crystal, symmetry, case, method, remark, result, experimental value
Mg4SSe3, "R3m, #160", "chlorine atom occupying a selenium lattice site (Cl_Se) (site 1 of 3), on 1 of 12 sublattice sites", DFT-LDA, -, ΔE_sub 0.85 eV, -
Al2B4P3N3, "C2, #5", -, GGA-PBE, doubtful, average DOS within approximately ±0.4 eV of the Fermi level 0.188 states/eV per atom, -
Ba4Se3S5, "P1, #1", -, WC, -, energy relative to the composition-weighted average of BaSe2 and BaS2 in their C2/c forms 19.98 meV atom⁻¹, -
rocksalt silver chloride(001) surface, -, 21.8 Å slab, GGA-PBEsol, -, E_surf 0.20 J/m2, -
Hf3Si3P8, "C2, #5", "neutral phosphorus monovacancy (V_P) (site 4 of 4), 28-site supercell, all Δμ = 0 relative to the elemental phases", r2SCAN meta-GGA, -, formation energy E_f 1.26 eV, -
In2Ga3P5 (indium gallium phosphide), "R3m, #160", -, PET-OMAD-S+D3(BJ) (machine-learned potential), -, second-order elastic constant C44 31.51 GPa; Poisson's ratio from the Hill-averaged bulk and shear moduli 0.295; Vickers hardness (empirical model) 5.513 GPa; polycrystalline P-wave velocity 5.240 km s⁻¹; polycrystalline shear wave velocity 2.827 km s⁻¹; Debye temperature ΘD from the average sound velocity 337.4 K, -
CuGaI4 (copper gallium iodide), "C2/m, #12", -, DFT-LDA, -, computed band-gap energy 0.00 eV, -
zirconium titanate (ZrTiO4), -, "(100) thin film, about 10 Å thick, with selenium in place of the outermost oxygen", GGA-PBEsol, -, avg. NN distance rNN 1.965 Å; out-of-plane distance between the outermost atoms 11.09 Å; nearest-neighbor distance between a substituted site and the rest of the film 2.577 Å, -
CeRhAs (cerium rhodium arsenide), "Pnma, #62", -, PET-OMat-S+D3(BJ) (machine-learned potential), -, average volume per atom 19.1 Å³ per atom, volume 19.92 Å³/atom (diffraction)
Ni-Fe compound Ni3Fe, -, "(111) thin film, about 10 Å thick, with platinum in place of the outermost nickel", GGA-PBE, doubtful, magnetization M 1.13 μB per atom, -
CuAgAl2S2Se2, "P1, #1", -, DFT-LDA, -, average volume per atom 20.5 Å³ per atom, -
Ga2AlN3 (gallium aluminum nitride), "Imm2, #44", "(010) facet, 18.9 Å slab", PBE+D3(BJ), -, ionisation energy 5.88 eV, -
Ni2GeSi, P21, "(100) surface, 9.2 Å film", MACE-MPA-0 (machine-learned potential), -, E_surf 0.72 J/m2, -
Hg2SeTe(11-20) surface, "R3m, #160", 9.0 Å slab, PBE+D3, doubtful: it includes the strain energy of another functional's geometry, E_surf 0.34 J/m2, -
VWN2 (vanadium tungsten nitride), "Imm2, #44", "(100) facet, 7.0 Å slab", vdW-DF-C09, doubtful: it includes the strain energy of another functional's geometry, E_surf 3.36 J/m2, -
iron monoboride (FeB), "Pnma, #62", "(001) facet, 7.9 Å slab", GGA-PBEsol, -, vacuum work function 4.84 eV, FeB (Pnma): work function 3.6 eV
WGeSi, "Cmcm, #63", -, GGA-PBE, -, average DOS within approximately ±0.2 eV of the Fermi level 0.179 states/eV per atom; Voigt–Reuss–Hill shear modulus 159.2 GPa; E_Hill 375.3 GPa; Poisson's ratio from the Hill-averaged bulk and shear moduli 0.179; polycrystalline P-wave velocity 6.133 km s⁻¹; polycrystalline shear wave velocity 3.835 km s⁻¹, -
InAlN2 (indium aluminum nitride), "P3m1, #156", "(11-20) facet, 9.9 Å slab", GGA-PBEsol, -, avg. NN distance rNN 1.921 Å; film thickness (nucleus to nucleus) 8.674 Å; shortest interatomic contact 1.811 Å, -
HfZrSi2 (hafnium zirconium silicide), "Pmc21, #26", "(010) facet, 15.9 Å slab", PW91, -, average DOS within approximately ±0.2 eV of the Fermi level 0.577 states/eV per atom, -
GeSi5, C2/m, "neutral Si vacancy (site 3 of 3), 36-atom cell", GFN1-xTB (tight binding), -, computed gap between the highest occupied and lowest unoccupied levels 0.000 eV, -
In3GaSe4 (indium gallium selenide), "P3m1, #156", "neutral gallium monovacancy (V_Ga) (site 2 of 2), 48-site supercell", PBE+D4, "doubtful: the moment doesn't fit the electron count, so bands are partly filled on this k-mesh", total spin magnetic moment of the cell 0.625 μB; maximum site-projected spin moment 0.040 μB, -
Sn6SiGeO16, "Immm, #71", -, GGA-PBEsol, -, CBM effective mass 0.20 mₑ, -
Hf3SeS5, -, sheet, HSE06@PBE, -, computed band-gap energy 1.98 eV, -
rubidium hexafluorostannate (Rb2SnF6), "P-3, #147", "neutral fluorine monovacancy (V_F), 27-site supercell", HSE06@PBE, -, computed widest DOS gap near the Fermi level EF 4.097 eV; computed gap between the highest occupied and lowest unoccupied levels 1.767 eV; total spin magnetic moment of the cell 1 μB; maximum site-projected spin moment 0.259 μB, -